Simulation summary

* L21 ScNi$_2$Al, compare: mixture: LDA volume in LDA 12.93 Å³ per atom, formation energy in LDA -0.670 eV per atom
* Ba$_{24}$Hf$_5$WO$_{36}$ (P-3): r²SCAN shear modulus 34 GPa, Young's modulus 89 GPa
* TlPd$_2$Te$_3$ (P-3m1): HSE06 calculated band gap 0.00 eV
* Ca2MgCu2 (C2/c), (110) surface: r²SCAN surface energy 0.81 J/m²
* Sr2Cu(BO3)2 (P21/c): r2SCAN+U bulk modulus 86 GPa
* CaPb$_2$O$_2$Br$_2$ (C2/m): optB86b-vdW net magnetic moment 0.00 μB per atom
* Ca$_3$NCl$_3$ (P2$_1$/m): r²SCAN volume 22.4 Å³ per atom
* YPd$_8$Cu$_4$ (I4/mmm): r²SCAN formation energy -0.34 eV per atom
* Sc$_2$MgN (P6$_3$/mmc): r²SCAN density 2.99 g/cm³, energy above competing phases 48 meV/atom, cohesive energy 4.71 eV/atom, states at Fermi level 0.51 per eV per atom
* AgZr$_7$O$_{16}$ (P1): r²SCAN (remark: the magnetic order is undecided) net magnetic moment 0.04 μB per atom
* SrCu$_7$O$_{12}$ (Im-3), (110)-oriented surface: r²SCAN surface energy 1.04 J/m²
* Cu$_4$Au$_3$Al (Immm), (112)-oriented surface: r²SCAN surface energy 1.25 J/m²
* Y$_{15}$Ag$_{16}$InSe$_{32}$ (P1): HSE06 density 5.91 g/cm³, energy above competing phases 18 meV/atom
* Ca$_6$N$_2$Te$_3$ (R-3c): r2SCAN+rVV10 net magnetic moment 0.00 μB per atom
* MgGeO$_3$ ilmenite: r2SCAN, without spin-orbit coupling, averaged at 300 K, over all directions mean hole mass 3.40 mₑ
* NbSiO$_4$ (I4$_1$/amd), K interstitial: r²SCAN (remark: with the framework broken) binding energy of one added K atom -4.94 eV
* TmIn$_3$ (Pm-3m), (111)-oriented surface: RPBE adsorption energy of H by RPBE 0.15 eV, adsorption energy of OH by RPBE -1.08 eV, adsorption energy of H less that of OH by RPBE 1.23 eV
* Lu$_{31}$SbO$_{32}$(O$_2$)$_{16}$ (Cm): r²SCAN formation energy -3.12 eV per atom
* CuCd2GaTe4 (I-42m): r2SCAN+rVV10, without spin-orbit coupling, over all directions mean electron effective mass 0.09 electron masses
* CuGaSnS4 (I-4): the study of doping limits (r2SCAN, against HSE06's band edges) n-type doping limit below the conduction-band bottom 0.60 eV, p-type doping limit above the valence-band top 0.54 eV
* CaPd$_4$Al$_8$ (I4/mmm): r2SCAN+rVV10 bulk modulus 127 GPa
* chalcopyrite CuGaTe$_2$: DD-r2SCANH with spin-orbit coupling excess of the least direct gap over the band gap by DD-r2SCANH 0.00 eV
* Pd$_{16}$B$_3$ (C2/c), S interstitial: r²SCAN binding energy of one added S atom -0.65 eV, volume that one added S atom takes up 18.9 Å³, change of the cell's net moment with one S atom added 0.00 μB
* BaAg$_2$S$_2$ (P-3m1): r²SCAN volume 24.1 Å³ per atom [experiment: volume 23.97 Å³/atom (diffraction)]
* MgPd$_2$Cu (I4/mmm), (114)-oriented surface: r²SCAN surface energy 1.42 J/m²
* Mn$_2$ZnGa (P4/mmm), (111)-oriented surface: RPBE (remark: on (111), next to Ga, Mn and Zn) barrier to splitting gaseous N2 in RPBE 2.12 eV, transition-state energy for splitting N2 in RPBE 2.118 eV
* Rb$_4$AuS (R-3m): r2SCAN+rVV10 density 3.78 g/cm³, energy above competing phases 53 meV/atom, cohesive energy 2.36 eV/atom, states at Fermi level 0.38 per eV per atom
* CaLaMg (P4/nmm): r2SCAN+rVV10 bulk modulus 25 GPa
* sigma-phase Ta$_{11}$Pt$_4$, (001)-oriented surface: r²SCAN surface energy 2.75 J/m²
* LaLuO$_2$ (R-3m): r²SCAN volume 15.1 Å³ per atom
* Ca$_2$CrWO$_6$ (P-1): r2SCAN+U shear modulus 78 GPa, Young's modulus 205 GPa
* Ba2Cu2ThTe5 (C2/m): the study of doping limits (r2SCAN+rVV10, against HSE06's band edges) p-type doping limit above the valence-band top -0.18 eV, n-type doping limit below the conduction-band bottom -0.097 eV